Calculated properties

We ran DFT-r2SCAN on Al3BeHf2 (P63/mmc) and found that its density is 7.68 g cm⁻³, its formation energy ΔE_cp relative to the most competing phases is 31 meV/atom, its cohesive energy per atom is 4.97 eV per atom and its electronic DOS g(E_F) is 0.44 per eV per atom.
We ran DFT-r2SCAN on Eu2H3Cl (P-3m1) (remark: the magnetic order is undecided) and found that its maximum local magnetic moment is 6.64 Bohr magnetons, its spontaneous magnetization is 1.73 T and its energy of the lowest non-ferromagnetic order relative to the ferromagnetic state is 0.0 meV per magnetic atom.
We ran DFT-PBE on B11Cr4 (R3m) and found that its formation energy is -0.32 eV per atom.
We ran r²SCAN+U on MnO6Pb2W (R3m) and found that its formation energy is -1.87 eV per atom.
When BBeH5 (I212121) is calculated with DFT-PBE, the density is 0.67 g cm⁻³ and the cohesive energy per atom is 3.13 eV per atom.
We ran DFT-r2SCAN on MoSiZr (Pnma) and found that its volume is 16.9 A^3/atom.
When I6PtRb2 (Fm-3m) is calculated with rev-vdW-DF2, the magnetic moment is 0.00 μB per atom.
When IrSi3Sm (I4mm) is calculated with DFT-r2SCAN, the volume is 17.4 A^3/atom.
We ran GW (G0W0@r²SCAN) on LiPO3 (Pbcm) (start: r²SCAN) and found that its computed energy gap is 9.84 eV.
We ran DFT-r2SCAN on Ba2CrO6Os (R3m) and found that its density is 7.62 g cm⁻³ and its cohesive energy per atom is 5.67 eV per atom.
We ran r²SCAN+U on tetragonal La2CoO4 (I4/mmm) and found that its magnetic moment is 0.00 μB per atom.
When AlO4P (C2/m) (spin-paired calculation) is calculated with DFT-r2SCAN, the formation energy is -2.83 eV per atom. When AlO4P (berlinite, hexagonal, P3121) is measured, the formation enthalpy is -1734 kJ/mol (298 K).
When Cs4Pb9 (I4mm) is calculated with DFT-PBE, the density is 6.16 g cm⁻³, the formation energy ΔE_cp relative to the most competing phases is 21 meV/atom and the cohesive energy per atom is 2.45 eV per atom.
When Gd2Y3P4 (C2/m) is calculated with DFT-r2SCAN, the density is 5.17 g cm⁻³, the formation energy ΔE_cp relative to the most competing phases is 23 meV/atom, the cohesive energy per atom is 5.39 eV per atom and the electronic DOS g(E_F) is 0.24 per eV per atom.
When Na5Cu3Au2O10 (P-1) is calculated with r²SCAN+rVV10, the computed energy gap is 0.80 eV.
We ran r²SCAN+rVV10 on Al2CaSi2 (P-3m1) and found that its volume is 20.9 A^3/atom. Measurements on it find a volume of 21.11 Å³/atom (diffraction).
We ran DFT-HSE06 on Cd(OH)F·H2O (Cm) and found that its computed energy gap is 4.47 eV.
We ran r²SCAN+rVV10 on BeBiK (P63/mmc) and found that its formation energy is -0.18 eV per atom.
We ran DFT-r2SCAN on GeLi2O3 (P21/c) and found that its formation energy is -2.11 eV per atom.
We ran DFT-HSE06 on RbNaH2S2 (I4/m) and found that its formation energy is -0.79 eV per atom.
When CrCsS2 (R-3m) (start: HSE06) is calculated with derived from spin-polarised G0W0@HSE06, the G0W0 correction to the HSE06 band gap is 0.65 eV.
We ran vdW-DF-cx on GeHfTe4 (Cmc21) and found that its formation energy is -0.46 eV per atom.
We ran DFT-HSE06 on IrSeI (F-43m) and found that its computed energy gap is 2.03 eV.
We ran r²SCAN+D4 on La(OH)3 (Imm2) and found that its formation energy is -1.99 eV per atom. Experiment gives La(OH)3 (amorphous) a formation enthalpy of -1410 kJ/mol.